| formula | space group | case | measured | theory | remark | result |
|---|---|---|---|---|---|---|
| La3Nb8O24 | Pmm2 | V_O⁰, O-rich | - | r²SCAN | - | defect formation enthalpy ΔHf 4.85 eV |
| Pr4BBr5 | C2/m | - | - | r²SCAN+rVV10 | - | ρ_calc 5.31 g/cm³; formation energy with respect to competing phases -6 meV atom⁻¹; total density of states (TDOS) at EF 0.40 per eV per atom |
| Ca3MgPt8 | R-3m | - | - | r²SCAN | - | ρ_calc 12.73 g/cm³; formation energy with respect to competing phases 142 meV atom⁻¹; E_coh 5.25 eV per atom; total density of states (TDOS) at EF 0.76 per eV per atom |
| Li2SnTeO6 (110) | Pnn2 | - | - | r²SCAN+rVV10 | from the mean of two faces 0.4 eV apart | E_vac − E_VBM (semilocal DFT) 7.13 eV; depth of the conduction band minimum below the vacuum level in semilocal DFT 3.75 eV |
| Mg3Si2 | P4/mbm | - | - | revTPSS | - | atomic volume 19.0 A^3/atom |
| TlAg3Cu4Al8Te16 | I-4 | - | - | G0W0 with spin-orbit coupling | - | calculated electronic band gap 0.95 eV |
| 1T-titanium diselenide | - | - | volume = 21.80 Å³/atom (diffraction) | optB86b-vdW | - | atomic volume 21.5 A^3/atom |
| KBiP2S6 | P21 | - | - | r²SCAN+rVV10 | - | formation energy -0.64 eV per atom |
| Ca7Mg24CrO32 | C2/m | - | - | r²SCAN0 | - | ρ_calc 3.64 g/cm³; formation energy with respect to competing phases 105 meV atom⁻¹ |
| SrCa11(O2)6F12 | P1 | - | - | r²SCAN | - | elastic shear modulus 43 GPa; modulus of elasticity 112 GPa |
| Fe6AlGe | P4/mmm | - | - | r²SCAN | - | net magnetization 1.44 μB/atom |
| V4AlGeC2 | P-6m2 | - | - | r²SCAN | - | surface energy γ of the lowest-energy face in its most stable termination at the carbon-rich limit 1.45 J/m²; work function Φ for the most stable facet and termination at the C-rich limit 5.49 eV |